* Co2Cu4AgTi [Pmm2]: EAM (force field) Voigt–Reuss–Hill shear modulus 34.68 GPa, isotropic Young's modulus in the Voigt–Reuss–Hill (VRH) scheme 94.98 GPa, Poisson's ratio from the Hill-averaged bulk and shear moduli 0.369, aggregate compressional wave velocity V$_P$ 4.496 km/s, polycrystalline transverse sound velocity 2.047 km/s, θ$_D$ from elastic constants 290.4 K
* CuAlOSe [P4/nmm, no. 129], at 1 GPa: r²SCAN+rVV10 ΔV/V$_0$ -0.885 %
* Ru3OsTe4Se4 [C2/m]: hybrid DFT (HSE06) calculated direct gap E$_g$,dir 0.913 eV
* Sr$_2$HfNbS$_6$ [P4/mmm, no. 123]: HSE12s (remark: doubtful: the k-mesh, or the interpolation on it, may be too coarse) average DOS within approximately ±0.2 eV of the Fermi level 0.129 states/eV per atom
* ordered NbTe$_{0.25}$S$_{1.75}$ [P3m1, no. 156]: r²SCAN+D3(BJ) average DOS within approximately ±0.4 eV of the Fermi level 0.520 states/eV per atom
* SrTaBiO$_6$ [P312, no. 149]: LMBJ calculated band gap E$_g$ 3.18 eV
* Rb2CdGeTe4 [I-42m], on the lattice of Cs2CdGeTe4: CAM-B3LYP calculated direct gap E$_g$,dir 4.481 eV
* Y$_2$NiSnO$_6$ [P4/mmm, no. 123]: revTPSS (remark: doubtful) largest local spin magnetic moment μ$_{spin}$ 1.442 μ_B
* Mg2AlSi2 [Immm], -0.8% uniaxial strain along [010]: N12-SX average DOS within approximately ±0.2 eV of the Fermi level 0.277 states/eV per atom
* BaSrAl$_4$S$_8$ [C222, no. 21], +2% biaxial strain in the (100) plane: hybrid DFT (HSE06) volume per atom 25.6 Å³/atom
* MnCoF$_6$ [R-3, no. 148]: DFT (r2SCAN) ΔE$_f$ -2.55 eV atom⁻¹
* Hf$_4$MgC$_2$As [P-6m2, no. 187], +1.6% uniaxial strain along [0001], other dimensions held: SevenNet-l3i5 (machine-learned potential) E$_{strained}$ − E$_{unstrained}$ 1.644 meV atom⁻¹, uniaxial stress σ (positive in tension) 1.890 GPa
* CoNi$_6$Ga [P4/mmm, no. 123]: DFT (r2SCAN) ΔE$_f$ -0.14 eV atom⁻¹
* Hf$_2$TiS$_6$ [P-31m, no. 162]: rev-vdW-DF2 Voigt–Reuss–Hill shear modulus 28.43 GPa, isotropic Young's modulus in the Voigt–Reuss–Hill (VRH) scheme 68.95 GPa, stiffness matrix element C11 145.4 GPa, stiffness matrix element C12 28.70 GPa, stiffness matrix element C13 9.07 GPa
* C$_{18}$H$_{16}$Cl$_2$N$_4$O$_2$S$_2$ [P-1, no. 2]: r²SCAN+D3(BJ) volume per atom 10.5 Å³/atom; vs experiment: volume 11.07 Å³/atom (300 K, diffraction)
* Ta3W13 [Amm2], +2% uniaxial strain along [010], other dimensions held: DFT (r2SCAN) average DOS within approximately ±0.4 eV of the Fermi level 0.366 states/eV per atom, E$_{strained}$ − E$_{unstrained}$ 9.114 meV atom⁻¹, uniaxial stress σ (positive in tension) 8.962 GPa
* Ba$_3$NiRu$_2$Ir$_3$As$_6$ [F222, no. 22], -1.2% biaxial strain in the (100) plane: DFT (r2SCAN) volume per atom 21.0 Å³/atom
* C10H6O6 [C2/c], at 4.5 GPa: optB88-vdW hole effective mass m$_h$* harmonically averaged over directions 1.700 m₀
* MnPd$_5$As [P4/mmm, no. 123]: DFT (r2SCAN) (remark: not the ground state) average DOS within approximately ±0.4 eV of the Fermi level 0.345 states/eV per atom, largest local spin magnetic moment μ$_{spin}$ 4.222 μ_B
* Au$_2$InGa$_2$ [P6$_3$/mmc, no. 194], +2% uniaxial strain along [0001]: DFT (PBEsol) volume per atom 20.1 Å³/atom
* nickel monogermanide (NiGe) [P2$_1$3, no. 198]: DFT (PBEsol) bulk elastic modulus 156 GPa
* Ba$_3$CaLa$_2$N$_4$ [Pm, no. 6], at 6 GPa: DFT (PBEsol) average DOS within approximately ±0.2 eV of the Fermi level 0.348 states/eV per atom
* Sr$_2$NiTaO$_6$ [Fm-3m, no. 225]: CHGNet 0.3.0 (machine-learned potential) aggregate compressional wave velocity V$_P$ 5.458 km/s, polycrystalline transverse sound velocity 2.709 km/s, θ$_D$ from elastic constants 387.3 K
* La$_4$PtNi$_2$Pd [Pmm2, no. 25]: r²SCAN+rVV10 ΔE$_f$ -0.63 eV atom⁻¹